Calculated properties

We ran DFT-r2SCAN on DyIr6B4 in Pmmm, #47 and found that its compression modulus is 234 GPa.
When La$_{4}$N$_{3}$F in R$\bar{3}$m is calculated with DFT-r2SCAN, the compression modulus is 105 GPa.
We ran the study of a defect (r2SCAN, against HSE06's band edges) on Au$_{Ag}$ in Ag$_{3}$NSeO$_{3}$ in R3c and found that its defect formation energy at mid-gap under the most favorable growth conditions is 0.69 eV.
When WRh$_{7}$ in C2/m is calculated with DFT-r2SCAN, the magnetic moment per atom is 0.00 Bohr magnetons per atom.
When perovskite neodymium scandate is calculated with DFT-r2SCAN (remark: 4f levels left out), the calculated minimum vertical gap between the valence and conduction bands is 4.92 eV. As measured, NdScO3 (Pnma) has a band gap of 5.52 eV (film, ellipsometry).
When SrSm$_{2}$FeSe$_{5}$ (112) in I4/mcm is calculated with DFT-r2SCAN, the surface energy per unit area is 0.43 J/m2.
When W$_{2}$AlSi$_{3}$ in P4mm is calculated with r2SCAN+rVV10, the calculated density is 9.64 g/cc, the formation energy with respect to competing phases is 11 meV atom⁻¹, the cohesive energy E$_{c}$ is 6.12 eV atom⁻¹ and the D(E$_{F}$) is 0.32 per eV per atom.
We ran HSE06 with spin-orbit coupling where it matters, at 300 K on InGa2N3 in Cmc21 and found that its HSE06 electron DOS mass is 0.17 m0.
When TiCoNi2 in Amm2 is calculated with DFT-PBEsol, the volume per atom is 11.2 A^3/atom.
We ran r2SCAN+rVV10 on MgGa$_{3}$As$_{3}$Te in R3m and found that its volume per atom is 25.0 A^3/atom.
We ran DFT-r2SCAN on BiMg2VO6 in Pnma and found that its magnetic moment per atom is 0.00 Bohr magnetons per atom.
When orthorhombic praseodymium scandate is calculated with DFT-HSE06 (remark: without LO-TO splitting), the highest Γ-point phonon frequency is 675 cm⁻¹.
We ran DFT-r2SCAN on La$_{4}$ZrN$_{4}$ in P$\bar{3}$m1 and found that its rigidity modulus is 26 GPa and its modulus of elasticity is 70 GPa.
We ran r2SCAN+rVV10 on TmNiSn (201) in Pnma (spin polarisation off) and found that its WF is 3.79 eV.
When Mg2Cd3Se5 in Cmc21 is calculated with DFT-r2SCAN, the r2SCAN-calculated ε$_{inf}$ is 5.33.
When Al2TeSe2 in Cc is calculated with DFT-r2SCAN, the rigidity modulus is 20 GPa and the modulus of elasticity is 49 GPa.